DFT results

rhombohedral Co4Mn3Si [R-3m] by DFT (r2SCAN) -> ΔEf -0.30 eV/atom
rhombohedral Sr3SeO6 [R-3] by hybrid DFT (HSE06) -> calculated VBM–CBM gap 4.76 eV
tetragonal AlGaMgSe4 [I-4] by a hybrid's calculation of manganese's light (HSE06 ΔSCF on r²SCAN+U's structure, scaled to measurement) -> Eem(Mn²⁺) 2.136 eV
orthorhombic AlFeLu [Amm2] by DFT (r2SCAN) -> minimum anti-site pair energy -0.01 eV
monoclinic HfAu3Te4 [C2/m] by DFT (r2SCAN) -> net magnetization 0.00 μB per atom
tetragonal PbTl4Te3 [I4/mcm], neutral tellurium vacancy by r²SCAN+rVV10 -> vacancy-induced change in total magnetic moment 0.00 μ_B
triclinic Bi25O38 [P1] by DFT (r2SCAN) -> bulk elastic modulus 41 GPa
rhombohedral Hf4CrN5 [R-3m] by DFT (r2SCAN) -> ρ 12.57 g/cm^3, formation energy ΔEcp relative to the most competing phases 62 meV/atom, atomisation energy per atom 6.93 eV/atom, D(EF) 0.28 per eV per atom
monoclinic Hg3SeS2 [Cc] by DFT (r2SCAN) -> mean atomic volume 27.2 Å³ per atom
cubic GaNiSi [F-43m] by DFT (r2SCAN) -> bulk elastic modulus 151 GPa
monoclinic Zn2HgTe3 [Cc] by r²SCAN+rVV10 -> ΔEf -0.41 eV/atom
tetragonal MgC2 [P42/mnm], face: (0 0 1) by r²SCAN, with faces that a learned potential relaxed and DFT didn't -> E_form of a 5 nm particle from MLFF-relaxed slabs not re-relaxed in DFT 0.390 eV/atom
orthorhombic SnSe3 [Cmcm], (1 3 1) slab by r²SCAN+rVV10 (remark: perhaps lowered by a distortion) -> surface energy 0.20 J/m2
orthorhombic Ca2LiGe3 [Pnnm] by DFT (r2SCAN) -> average energy of a set of vacancies 1.36 eV
trigonal Zn2NiTi3 [P-3m1], (01-14) slab by r²SCAN+rVV10 -> work function φ 3.86 eV
C40 NbSi2 [P6222] by a learned potential, quasi-harmonic to first order, on a structure that the potential relaxed and DFT didn't -> mean linear thermal expansivity at 300 K calculated with a machine-learned force field (MLFF) 7.1 ppm/K, mean linear thermal expansion coefficient from 300 to 1000 K predicted by a machine-learning potential 7.9 ppm/K, Grüneisen parameter γ at 300 K (MLIP) 1.58, MLIP-predicted isochoric thermal pressure coefficient at 300 K 3.89 MPa/K, αa(300 K) from a machine-learned interatomic potential 7.2 ppm/K, αb (300 K, MLIP) 7.2 ppm/K [experimental value: linear thermal expansion coefficient = 8.4 10⁻⁶/K (298 K), linear thermal expansion coefficient = 11.7 10⁻⁶/K (hexagonal)]
monoclinic Zr3Sc2O9 [C2/m] by hybrid DFT (HSE06) -> calculated lowest direct bandgap 3.66 eV, calculated SOC-corrected band gap 3.55 eV
triclinic W2NbMnLi4O12 [P1] by DFT (r2SCAN) -> ρ 5.99 g/cm^3, formation energy ΔEcp relative to the most competing phases 37 meV/atom, atomisation energy per atom 5.73 eV/atom
Sc3Rh2In3 [Cmcm] by DFT (r2SCAN) -> shear modulus 27 GPa, tensile modulus 72 GPa
tetragonal Au4V [I4/m], (2 3 1) slab by DFT (r2SCAN) -> surface energy 1.16 J/m2
Na3AlAs2 [Ibam] by DFT (r2SCAN) -> ΔEf -0.66 eV/atom
βII-VLi3O4 by DFT (r2SCAN) -> energy of the self-trapped hole level above the valence band maximum 1.79 eV, self-trapping energy for holes 0.622 eV
tetragonal Ga2MnS4 [I-4] by DFT (r2SCAN) -> site magnetic moment (max.) 4.21 μ_B, net magnetization 0.00 T, energy change from FM to the most stable non-FM ordering -7 meV per magnetic atom
rhombohedral InCdPS [R3m] by DFT (r2SCAN) -> mean atomic volume 25.6 Å³ per atom
NaPrMo2O8 [I-4] by hybrid DFT (HSE06) (remark: 4f levels left out) -> calculated lowest direct bandgap 4.95 eV, calculated SOC-corrected band gap 4.88 eV
orthorhombic CaNi2FeP3O12 [Imma] by r²SCAN+U -> ρ 3.79 g/cm^3, formation energy ΔEcp relative to the most competing phases -7 meV/atom
hexagonal IrB [P-6m2] by DFT (r2SCAN) -> net magnetization 0.00 μB per atom
orthorhombic WTaTlO6 [Ima2] by r²SCAN+rVV10 -> ρ 7.92 g/cm^3, formation energy ΔEcp relative to the most competing phases -18 meV/atom, atomisation energy per atom 6.46 eV/atom
rhombohedral GaInZnO4 [R3m] by an optimally tuned hybrid (PBE-based) -> short-range HFX fraction αSR (tuned) 25.7 %, Wannier function spread (tuning orbital) 0.99 Å²
orthorhombic NiGe [Pnma] by DFT (PBEsol) -> bulk elastic modulus 156 GPa
cubic ordered In0.25Al0.75P [P-43m], lead substituting for phosphorus by the study of a defect (r²SCAN, against HSE06's band edges) -> ΔHf of the defect at EF = E_VBM + Eg/2 in its most favorable growth limit 2.67 eV
Li4Mn3O7 [P-1] by r²SCAN+U (remark: the magnetic order is undecided) -> net magnetization 0.21 μB per atom